With r2SCAN, we obtain for monoclinic CdO2Zn (space group #8) (-1.5% biaxial strain in the (001) plane) a calculated bandgap energy of 0.41 eV.
With LDA, we obtain for hexagonal Ge3Ni8Si (space group #187) (at 8 GPa) a calculated bandgap energy of 0.00 eV.
Calculations on a freestanding sheet of MoS2 (+2.4% biaxial strain in its plane) with HSE06@PBE yield a calculated bandgap energy of 1.87 eV.
Calculations on rhombohedral Cd4SSnTe4 (space group #160) (on the lattice of SnGe4STe4) with revTPSS yield a calculated bandgap energy of 0.00 eV.
Calculations on NbMo3 (space group P-1) with r2SCAN yield a calculated bandgap energy of 0.00 eV.
With PBEsol+U, we obtain for SnSiO4 (space group F-43m) (on the lattice of TiSiO4) a calculated bandgap energy of 3.73 eV.
With PBE+D2, we obtain for α-O3Ti2 a calculated bandgap energy of 0.00 eV. Experiment gives O3Ti2 (R-3c) a band gap of 0.1 eV (α, approximate value).
Calculations on trigonal Hg2S3SeZn2 (space group #156) with PBEsol yield a calculated bandgap energy of 0.19 eV.
Calculations on a freestanding sheet of GeS with HSE06 yield a calculated bandgap energy of 1.85 eV.
With WC, we obtain for trigonal HgPbSe2 (space group #156) a calculated bandgap energy of 0.32 eV.
Calculations on orthorhombic CrNb3O8 (space group #71) with LDA yield a calculated bandgap energy of 0.00 eV.
With PBE0@PBE, we obtain for orthorhombic O5SnW (space group #31) (-4.5% biaxial strain in the (010) plane, other dimensions held) a calculated bandgap energy of 3.51 eV.
Calculations on hexagonal SeTeW (space group #187) with PBE+D3(BJ) yield a calculated bandgap energy of 0.73 eV.
Calculations on hexagonal Ni4SiSn (space group #187) with PBEsol yield a calculated bandgap energy of 0.00 eV.
Calculations on PtSe (space group F-43m) with HSE03 yield a calculated bandgap energy of 0.00 eV.
Calculations on trigonal PtSe4Zr (space group #164) with PBE+D3(BJ) yield a calculated bandgap energy of 0.00 eV.
Calculations on monoclinic AsBiF2N2 (space group #15) (+1.5% shear strain between [001] and [010]) with PBE+D3 (remark: doubtful: the k-points may have missed a band edge, or a crossing of bands) yield a calculated bandgap energy of 2.13 eV.
Calculations on WO3 (space group Pm-3m) (+1.5% uniaxial strain along [111]) with PBE0@PBE yield a calculated bandgap energy of 2.76 eV. In experiments on unstrained WO3 (phase not stated), the band gap is 2.8 eV (indirect, approximate).
Calculations on TiTaWMo (space group Cmm2) with PW91 yield a calculated bandgap energy of 0.00 eV.
With SCAN, we obtain for antifluorite Na2Te (+2.4% uniaxial strain along [111], other dimensions held) a calculated bandgap energy of 2.54 eV.
With AM05, we obtain for VNbO4 (space group P21) (spins alternating (001) planes) (remark: doubtful) a calculated bandgap energy of 0.00 eV.
Calculations on RbCl (space group Pm-3m) (+1% biaxial strain in the (110) plane, other dimensions held) with HSE06@PBE yield a calculated bandgap energy of 6.33 eV. Experiment gives unstrained RbCl (Fm-3m) a band gap of 8.5 eV.
Calculations on WSSe (space group R3m) (at 2 GPa) with HSE06@PBE yield a calculated bandgap energy of 1.11 eV. As measured, WSSe (R3m) has an optical gap of 1.77 eV (film, 1 layer, 295 K, micro-photoluminescence peak).
Calculations on tetragonal Ge2PdPt (space group #99) (started as P4mm) with PBEsol yield a calculated bandgap energy of 0.00 eV.